Computed values

VTaO4 (Cmmm), at 10 GPa / PBEsol / total magnetic moment per atom: 0.32 μ_B/atom
Mn3SnN (R-3m), +2.4% biaxial strain in the (0001) plane, other dimensions held / LDA / total magnetic moment per atom: 0.00 μ_B/atom [measured: unstrained Mn3SnN (perovskite, Pm-3m): saturation moment per atom = 0.396 μB (ferromagnetic, per Mn atom)]
bismuth monoiodide (BiI) (P6₃/mmc, #194) / PBE (remark: doubtful) / average DOS within approximately ±0.2 eV of the Fermi level: 1.056 states/eV per atom
In₅Y₃N₈ (Cmm2, #35), ε_biax = -1.2% in the (001) plane / HSE06@PBE / computed energy band gap: 2.22 eV
TiZrS4 (P3m1), +0.75% uniaxial strain along [11-20] / GW (G0W0 from PBE) / computed energy band gap: 0.96 eV
rhombohedral BFO, under uniaxial strain of +2% in the [0001] direction, other dimensions fixed / PBE+U / total magnetic moment per atom: 0.00 μ_B/atom [measured: BiFeO3 (perovskite): saturation moment per atom = 0.01 μB (in a saturating field, 5 K, weak ferromagnetism of canted antiferromagnet, epitaxial film, SQUID magnetometry)]
GaInAl₂O₆ (P-3m1, #164) / PBEsol / CBM effective mass: 0.28 m_e
Cu2ZnSnS4 (I-4) / WC (remark: doubtful: it includes the strain energy of another functional's geometry) / ΔE relative to Pmn21: -8.93 meV/atom
MnNiO2 (Fd-3m) / PBE (remark: not the ground state) / crystal density: 5.972 g/cm3 / mean nearest-neighbour distance: 2.156 Å / cell parameter a: 8.653 Å / mean Mn-site bond distance (CN = 6): 2.179 Å
zirconium(IV) nitride (Zr₃N₄) (I-43d, #220) / LDA (remark: doubtful: it includes the strain energy of another functional's geometry) / ΔHf: -1.65 eV atom⁻¹
AlFeBi₂O₆ (R3, #146), ε_biax = +2% in the (0001) plane / PBEsol (remark: not the ground state; doubtful) / hole effective mass mh* harmonically averaged over directions: 4.254 m_e
Al₄CoRh₂Ru (P4mm, #99), ε_biax = -0.75% in the (001) plane / PBE / computed energy band gap: 0.00 eV
sinoite (disilicon dinitride oxide), ε_biax = -1% in the (010) plane / PBEsol / cell parameter a: 8.832 Å / b-axis lattice constant: 5.542 Å / c: 4.816 Å / crystal density: 2.823 g/cm3 / mean nearest-neighbour distance: 1.664 Å / distance from silicon to the closest atom in its first coordination shell: 1.627 Å [measured: Si2N2O (Cmc21): a = 8.891, b = 5.478, c = 4.83 Å (diffraction, on the paper's own axes); unstrained Si2N2O (orthorhombic, Cmc21): density = 2.81 g/cm³ (theoretical (full) density)]
Au (Fm-3m) / PBE / bulk modulus K: 139 GPa [measured: bulk modulus = 173 GPa (fcc, 293 K, adiabatic, from elastic moduli)]
Al₂Ga₃Sb₂As₃ (R3m, #160) / LDA / V/N: 24.6 Å^3/atom
HfZr2SnO8 (Pmm2) / PET-OMat-S (machine-learned potential) / V/N: 11.6 Å^3/atom
SrSc2HfO6 (P4/mmm) / PBEsol / ΔHf: -2.97 eV atom⁻¹
manganese(II) sulfide (MnS) (Cmc2₁, #36), uniaxial strain ε = +1% along [001] / r²SCAN+rVV10 / total magnetic moment per atom: 0.00 μ_B/atom
NiPdGe₂ (Pmn2₁, #31), uniaxial strain ε = +1% along [100] / PBEsol / average DOS within approximately ±0.2 eV of the Fermi level: 0.264 states/eV per atom / strain energy: 0.075 meV/atom / uniaxial stress σ (positive in tension): 0.388 GPa
wurtzite GaSb (P63mc) / rVV10 / V/N: 30.2 Å^3/atom
cubic perovskite BZO / LDA / lowest zone-center optical phonon frequency (negative if imaginary): 101.0 cm^-1 / one-third of the trace of the high-frequency dielectric tensor: 4.923 [measured: electronic permittivity = 4]
VNbTiHfN₄ (P2/m, #10), in the HfTiTaNbN₄ lattice / PBEsol / mean nearest-neighbour distance: 2.182 Å / mean V-site bond distance (CN = 6): 2.187 Å
MnP-type iron arsenide, ε_biax = +1.5% in the (100) plane / PBEsol / highest spin magnetic moment among all atomic sites: 0.950 μ_B / half-trace of the in-plane stress tensor (compression negative): 3.939 GPa [measured: unstrained FeAs (MnP type, Pnma): ordered moment = 0.5 μB (for Fe, double-helical spin order)]
Ni₃Au (Pm-3m, #221) / PBE / V/N: 12.7 Å^3/atom
SnMnBa₂O₆ (P-3m1, #164), uniaxial strain ε = +1% along [0001] / PBE / highest spin magnetic moment among all atomic sites: 2.768 μ_B / strain energy: 0.879 meV/atom / uniaxial stress σ (positive in tension): 2.017 GPa
SnHfO₄ (R-3m, #166) / optB86b-vdW / CBM effective mass: 0.36 m_e
Al₄AgNi₂Cu (P4/mmm, #123) / PW91 (remark: doubtful: it includes the strain energy of another functional's geometry) / ΔHf: -0.32 eV atom⁻¹
MoTiN₂ (P-3m1, #164), in the ZrMoN₂ lattice / PBEsol / lowest zone-center optical phonon frequency (negative if imaginary): 180.8 cm^-1
Ga₂SbBr (P-6m2, #187), in the Ga₂SbCl lattice / LDA / average DOS within approximately ±0.2 eV of the Fermi level: 0.239 states/eV per atom
MoHf₅C₄ (P-3m1, #164) / MACE-MPA-0 (machine-learned potential) / lowest zone-center optical phonon frequency (negative if imaginary): -33.28 cm^-1
NaBaSi₄ (P2/m, #10) / PET-OMAD-S (machine-learned potential) / bulk modulus K: 49 GPa
PZT 50/50 (Pb₂ZrTiO₆) (R3m, #160), +1% equibiaxial strain in (0001), other strain components zero / HSE03 / computed minimum direct band gap: 4.029 eV